Simulation summary

Pt2NiAl (P4/mmm) was studied in optB86b-vdW, where its mean atomic volume equals 14 Å³/atom.
Within MACE-MPA-0 (machine-learned potential), MgGeZn2S4 (Pmm2) is found to have a mean atomic volume of 25 Å³/atom.
Within PET-MAD-S 1.6 (machine-learned potential), NbW2Mo (Fm-3m) is found to have a mean atomic volume of 16 Å³/atom.
Within LDA, CaAsN (P21/m) is found to have a mean atomic volume of 18 Å³/atom.
Within r2SCAN+SOC, TaNi (P4/nmm) is found to have a mean atomic volume of 14 Å³/atom.
Within LDA, Ge4SF6 (R3) (6 GPa) is found to have a mean atomic volume of 14 Å³/atom.
Ga5N4Sb (R3m) was studied in HSE06, where its mean atomic volume equals 14 Å³/atom.
Within PBEsol, YAu2In2 (I4/mmm) is found to have a mean atomic volume of 22 Å³/atom.
V2Pd (P4/nmm) (2 GPa) was studied in vdW-DF-cx, where its mean atomic volume equals 14 Å³/atom.
Within r²SCAN, zinc-blende ZnS (F-43m) (+1% biaxial strain in the (110) plane) is found to have a mean atomic volume of 20 Å³/atom. When unstrained ZnS (F-43m) is measured, the volume is 19.84 Å³/atom (diffraction).
Sc4Au3In (R-3m) (biaxial ε_∥ = +2%, (10-10) plane) was studied in PET-OMat-S (machine-learned potential), where its mean atomic volume equals 21 Å³/atom.
2H-tungsten(IV) selenide was studied in rev-vdW-DF2, where its mean atomic volume equals 21 Å³/atom. Experiment gives WSe2 (P63/mmc) a volume of 20.26 Å³/atom (diffraction).
Within PBEsol, Mn2Co4In5Ga (I4/mmm) is found to have a mean atomic volume of 15 Å³/atom.
Within HISS, SnSi2Ge (Cm) is found to have a mean atomic volume of 24 Å³/atom.
Within rigid-ion Morse (force field), BaCa4O5 (C2/m) is found to have a mean atomic volume of 15 Å³/atom.
Within LDA, AuGaSSe (I212121) is found to have a mean atomic volume of 22 Å³/atom.
Within PET-OMAD-S+D3(BJ) (machine-learned potential), Cd2HgZn2Te5 (R3m) is found to have a mean atomic volume of 31 Å³/atom.
barium aluminum oxide (BaAl2O4) (P6322) was studied in r2SCAN+D3(BJ)-ATM, where its mean atomic volume equals 15 Å³/atom. In experiments on it, the volume is 14.82 Å³/atom (diffraction).
In3Al3P5Sb (P3m1) was studied in r²SCAN, where its mean atomic volume equals 24 Å³/atom.
Within MACE-MPA-0 (machine-learned potential), potassium tellurate(VI) (K2TeO4) (I4/mmm) is found to have a mean atomic volume of 16 Å³/atom. When K2TeO4 (Pnma) is measured, the volume is 18.52 Å³/atom (diffraction).
In3AlAs4 (P3m1) (+0.75% biaxial strain in the (0001) plane) was studied in r2SCAN+D3(BJ)-ATM, where its mean atomic volume equals 27 Å³/atom.
Within PBEsol, Ca6Ge2O (Fm-3m) is found to have a mean atomic volume of 24 Å³/atom.
Rb2Li2Cd2Se3S (C2) was studied in PET-MAD-S 1.6 (machine-learned potential), where its mean atomic volume equals 26 Å³/atom.
Pb3SnS4 (R-3m) was studied in PET-MAD-S 1.6 (machine-learned potential), where its mean atomic volume equals 26 Å³/atom.